SrPb₂Te₃ (P3̄m1); DFT-PBEsol; formation energy from the elements: -0.8 eV atom⁻¹
AlSb (Cm); DFT-PBEsol; formation energy from the elements: 0.1 eV atom⁻¹; vs observed: AlSb (F-43m): formation enthalpy = -50.4 kJ/mol